{"formula": "CoNi₃", "sg": "P6₃/mmc", "xc": "DFT (PBE)", "ΔHf [eV/atom]": 0.02}
{"formula": "Na₂FeCuAs₂", "sg": "Ibam", "xc": "DFT (r2SCAN)", "ΔHf [eV/atom]": -0.42}
{"formula": "antifluorite Rb2Se", "sg": "Fm-3m", "xc": "DFT (r2SCAN)", "ΔHf [eV/atom]": -1.26}
{"formula": "PTeO₄F", "sg": "P1̄", "xc": "r2SCAN+D4", "ΔHf [eV/atom]": -1.96}
{"formula": "SmMnCoSi2", "sg": "I-4m2", "xc": "DFT (r2SCAN)", "ΔHf [eV/atom]": -0.66}
{"formula": "Mg3TiO4", "sg": "P2/c", "xc": "DFT (r2SCAN)", "ΔHf [eV/atom]": -2.79}
{"formula": "LiMnIrH₆", "sg": "F4̄3m", "xc": "DFT (r2SCAN)", "ΔHf [eV/atom]": -0.34}
{"formula": "PH₄Cl", "sg": "F4̄3m", "experiment": "PH4Cl (phase not stated): formation enthalpy -145.2 kJ/mol (298.15 K)", "xc": "vdW-DF2", "ΔHf [eV/atom]": -0.25}
{"formula": "PbGeTeS", "sg": "Pmn21", "xc": "DFT (PBE)", "ΔHf [eV/atom]": -0.30}
{"formula": "Nb₂VGa", "sg": "P4₂/mmc", "xc": "DFT (PBE)", "ΔHf [eV/atom]": -0.13}
{"formula": "RbAuI₄", "sg": "P2₁/c", "xc": "hybrid DFT (HSE06)", "ΔHf [eV/atom]": -0.64}
{"formula": "ScTiFe₃Ge", "sg": "P6₃mc", "xc": "DFT (r2SCAN)", "ΔHf [eV/atom]": -0.37}
{"formula": "La3Sb2Te3", "sg": "P63/mcm", "xc": "DFT (PBE)", "ΔHf [eV/atom]": -1.26}
{"formula": "NaIrO₃", "sg": "Fd3̄m", "xc": "DFT (PBE)", "ΔHf [eV/atom]": -1.05}
{"formula": "Pb3(PO4)2", "sg": "C2/m", "experiment": "Pb3(PO4)2 (C2/c): formation enthalpy -620.3 kcal/mol, or -2.069 eV/atom (single crystal, 298 K)", "xc": "r2SCAN+rVV10", "ΔHf [eV/atom]": -2.08}
{"formula": "β-lithium metatitanate", "sg": "C2/c", "experiment": "formation enthalpy -1671 kJ/mol (298.15 K, National Bureau of Standards selected value)", "xc": "DFT (r2SCAN)", "ΔHf [eV/atom]": -2.87}
{"formula": "La₃SnSe₃", "sg": "P4/nmm", "xc": "r2SCAN+rVV10", "ΔHf [eV/atom]": -1.99}
{"formula": "NiCoF₆", "sg": "P1̄", "xc": "r2SCAN+U", "ΔHf [eV/atom]": -1.99}
{"formula": "RbNaSiO3", "sg": "C2/m", "xc": "DFT (r2SCAN)", "ΔHf [eV/atom]": -2.46}
{"formula": "NbAu₅Ga₂", "sg": "Pbam", "xc": "DFT (r2SCAN)", "ΔHf [eV/atom]": -0.10}
{"formula": "Tl", "sg": "P63/mmc", "case": "no spin", "xc": "DFT (r2SCAN)", "ΔHf [eV/atom]": 0.00}
{"formula": "KOs₂O₆", "sg": "C2/m", "xc": "DFT (PBE)", "ΔHf [eV/atom]": -1.07}
{"formula": "BaCaMg₄Sb₄", "sg": "P3̄m1", "xc": "DFT (r2SCAN)", "ΔHf [eV/atom]": -0.93}
{"formula": "La5OsS3Cl", "sg": "R3m", "xc": "DFT (r2SCAN)", "ΔHf [eV/atom]": -1.83}
{"formula": "monoclinic lutetium nickelate", "xc": "r2SCAN+U", "ΔHf [eV/atom]": -2.48}
{"formula": "CsSnVF₆", "sg": "Imma", "xc": "r2SCAN+U", "ΔHf [eV/atom]": -2.91}
{"formula": "LiGd₂MoO₆", "sg": "P1̄", "xc": "DFT (r2SCAN)", "ΔHf [eV/atom]": -2.97}
{"formula": "lutetium(III) fluoride", "sg": "R3̄", "experiment": "LuF3 (orthorhombic, Pnma): formation enthalpy -1681.1 kJ/mol, or -4.3559 eV/atom (298 K)", "xc": "HSE06+D3", "ΔHf [eV/atom]": -4.05}
{"formula": "ThPtGe", "sg": "P63mc", "xc": "hybrid DFT (HSE06)", "ΔHf [eV/atom]": -1.28}
{"formula": "GdMgCu2", "sg": "Fm-3m", "xc": "DFT (PBE)", "ΔHf [eV/atom]": -0.19}
{"formula": "Ni₄Al₄SnSi", "sg": "P3m1", "xc": "DFT (PBE)", "ΔHf [eV/atom]": -0.50}
{"formula": "KNa₂MnF₆", "sg": "P1̄", "xc": "r2SCAN+U", "ΔHf [eV/atom]": -2.97}